Calculated properties

| crystal | symmetry | case | method | remark | result | experiment |
|---|---|---|---|---|---|---|
| MnP-type NiSi | Pnma | - | DFT-PBEsol | - | unit cell dimension a 5.140 Å; unit-cell parameter b 3.314 Å; length of lattice vector c 5.550 Å; density ρ 6.096 g/cm³; avg. NN distance r$_{NN}$ 2.266 Å; smallest interatomic separation 2.266 Å | a = 5.178, b = 3.331 Å (orthorhombic Pnma, Pnma setting, powder XRD, on the paper's own axes), density = 5.86 g/cm³ (B31 (MnP type)) |
| hafnium titanate | P2$_1$/m, no. 11 | neutral Ti vacancy defect, 24 atoms per supercell, pure elements as reference | MACE-MPA-0 (machine-learned potential) | - | ΔE$_f$ 11.5 eV | - |
| gallium(II) telluride | - | Bi-for-Te substitution in a sheet, 1 out of 18 | rSCAN | - | electron affinity (EA) 5.2 eV | - |
| Co$_3$Li$_4$OF$_8$ | Cm, no. 8 | neutral Li vacancy defect (site 4 of 4), periodic cell with 48 atoms | PBE0 | - | calculated maximum bandgap in the neighbourhood of the Fermi energy 1.877 eV; calculated E$_{LUMO}$ − E$_{HOMO}$ 1.655 eV; largest local magnetic moment (spin contribution) 2.780 μB | - |
| In$_7$AlO$_{12}$ | P1, no. 1 | - | MACE-MPA-0+D3(BJ) (machine-learned potential) | - | formation energy -1.9 eV/atom | - |
| FeLiP | P4/nmm, no. 129 | (100) facet, 7.3 Å thick layer | DFT-PBEsol | doubtful | vacuum work function 4.3 eV | - |
| beta-YDS | - | (110) facet, 10.8 Å thick layer | HSE06@PBE | - | valence band maximum below the vacuum level 7.6 eV | - |
| Cd$_2$Pb$_2$Se$_3$S | I4/mmm, no. 139 | - | DFT (LDA) | - | density ρ 7.873 g/cm³; avg. NN distance r$_{NN}$ 2.848 Å; unit cell dimension a 5.754 Å; length of lattice vector c 11.57 Å; average distance from S to its 6 nearest neighbors 2.851 Å; average distance from Se to its 6 nearest neighbors 2.893 Å | - |
| CaAl2Si2-type Cd$_2$BaAs$_2$ | - | - | r2SCAN+D3(BJ)-ATM | - | average volume per atom 27 Å^3/atom | - |
| LaSeBr | Pnma, no. 62 | (010) facet, 9.0 Å thick layer | HSE06@PBE | - | electron affinity (EA) 3.5 eV | - |
| In$_2$Ni | I4/mcm, no. 140 | (101) facet, 4.2 Å thick layer | DFT-PBE | - | surface energy γ 0.7 J m⁻² | - |
| tantalum mononitride | P6$_3$/mmc, no. 194 | - | DFT-PBEsol | - | average volume per atom 11 Å^3/atom | volume = 9.89 Å³/atom (diffraction) |